DFT results

| Crystal | Symmetry | Case | Functional | Result | lab value |
|---|---|---|---|---|---|
| BaSrBiInS5 | Cmc21 | - | SG4 | hole mass (harmonic mean over directions) 0.758 m_e; energy of mixing from Ba2BiInS5 and Sr2BiInS5 in the Cmc21 structure 1.265 meV/atom | - |
| ScCu2 | P6/mmm | - | DFT (LDA) | density of states within about 0.2 eV of the Fermi level 0.694 states/eV per atom; mean Fermi velocity 4.370 10⁵ m/s | - |
| cubic perovskite BaFeO<sub>3</sub> | - | +1.2% biaxial strain in the (111) plane | DFT (r2SCAN) | calculated band gap 0.00 eV | - |
| antiperovskite Sc3InN | Pm-3m | -2% uniaxial strain along [111] | mBEEF | volume 17.7 Å³ per atom | unstrained Sc3InN (Pm-3m): volume 17.60 Å³/atom (diffraction) |
| Mg<sub>2</sub>Cd<sub>4</sub>S<sub>3</sub>Se<sub>3</sub> | P3m1, #156 | at 1.5 GPa | DFT (r2SCAN) | lowest optical phonon at the zone centre (negative if imaginary) 23.23 cm⁻¹; mean electronic relative permittivity 5.166; long-wavelength refractive index (mean over directions) 2.273 | - |
| Ru2WNbTa2 | Cmmm | - | optB86b-vdW | volume 16.1 Å³ per atom | - |
| IrAl<sub>5</sub> | Pmmm, #47 | - | hybrid DFT (HSE06) | density of states within about 0.2 eV of the Fermi level 0.325 states/eV per atom | - |
| Rb<sub>2</sub>SeCl<sub>4</sub>IBr | I4mm, #107 | - | PET-MAD-S 1.6 (machine-learned potential) | formation energy -1.23 eV per atom | - |